## orthorhombic B4NPAs2 (Pmm2)
PBE+D3(BJ) results
lattice constant a: 3.126 Å
lattice constant b: 6.914 Å
lattice constant c: 5.461 Å
density: 3.350 g/cm³
mean distance to the nearest neighbour: 1.727 Å

## triclinic GeSiN2O (P1), P1 ordering, 52% unlike pairs
DFT (PBE) results
formation energy: -1.05 eV/atom

## AgAuS (Cmcm)
DFT (PBEsol) results
density: 9.309 g/cm³
lattice constant a: 4.492 Å
lattice constant b: 7.171 Å
lattice constant c: 7.462 Å
mean distance from the Au site to its 3 nearest neighbours: 2.514 Å
measured: AgAuS (petrovskaite): density = 9.44 g/cm³ (X-ray density)

## monoclinic Nb3W3C5 (Cm), uniaxial strain ε = +1.6% along [100]
DFT (PBE) results
volume: 11.8 Å³/atom

## VNbC2 (P4/mmm), on the lattice of TaNbC2
DFT (PBEsol) results
elastic constant C13: 88.24 GPa
elastic constant C33: 472.3 GPa
elastic constant C44: 160.9 GPa
Poisson's ratio (Hill average): 0.187
longitudinal speed of sound in a polycrystal: 8.416 km/s
transverse speed of sound in a polycrystal: 5.224 km/s

## tetragonal Sr2HfSnO6 (I4/m)
HSE06@PBE results
calculated smallest direct gap: 5.599 eV

## MgGe2SnO5 (P3m1)
rev-vdW-DF2 results
remark: doubtful
density of states within about 0.2 eV of the Fermi level: 0.072 states/eV per atom

## tetragonal HfTaB2 (P4/mmm)
MACE-MPA-0 (machine-learned potential) results
lowest optical phonon at the zone centre (negative if imaginary): 111.5 cm⁻¹

## tetragonal ZnSnO2 (P4mm)
DFT-LDA results
remark: doubtful: it includes the strain energy of another functional's geometry
formation energy: -1.33 eV/atom

## alpha-Fe2O3 (R-3c)
DFT (PBE) results
remark: doubtful: the run may have ended in a false, metastable or unconverged electronic or spin state
volume: 10.2 Å³/atom
measured: volume = 10.06 Å³/atom (diffraction)

## orthorhombic Pd5AuSn2 (Amm2), external pressure of 8 GPa
DFT (PBEsol) results
volume: 15.4 Å³/atom

## Ba3B2P4 (P212121)
PET-OMat-S (machine-learned potential) results
remark: without LO-TO splitting
highest zone-center phonon frequency: 1152 cm-1